YBO3 in R-3c was studied in hybrid DFT (HSE06), where its volume equals 11.9 Å³/atom. When YBO3 (Cmcm) is measured, the volume is 10.89 Å³/atom (diffraction). Within optB86b-vdW, hexagonal BS₂Ta₂ in P6₃/mmc is found to have a volume of 16.6 Å³/atom. Within DFT (r2SCAN), tetragonal Nb₄Zn₂Zr₃ in I4/mmm is found to have a volume of 18.8 Å³/atom. Within DFT (r2SCAN), tetragonal CuGa₈Sc₂ in P4/mmm is found to have a volume of 16.7 Å³/atom. Within DFT (r2SCAN), cubic S₃Tm₄ in Pm3̄m is found to have a volume of 22.0 Å³/atom. O3-type sodium ferrite was studied in r2SCAN+U, where its volume equals 10.6 Å³/atom. Measurements on NaFeO2 (Pna21) find a volume of 13.60 Å³/atom (diffraction). Within r2SCAN+D4, Cd3Se4 in P-421m is found to have a volume of 26.7 Å³/atom. Within DFT (PBEsol), NiBe2Al4 in Cmcm is found to have a volume of 12.6 Å³/atom. La4Al4Ge6Si12O13 in Immm was studied in DFT (r2SCAN), where its volume equals 15.7 Å³/atom. Within r2SCAN+U, tetragonal beryllium tungstate in I4₁/amd is found to have a volume of 9.0 Å³/atom. hexagonal LiO₃Sc₂ in P6₃/mmc was studied in DFT (r2SCAN), where its volume equals 10.6 Å³/atom. Within r2SCAN+rVV10, triclinic ordered Mg₅.₅Zn₀.₅NO₁₀H₇F₄ in P1 is found to have a volume of 9.7 Å³/atom.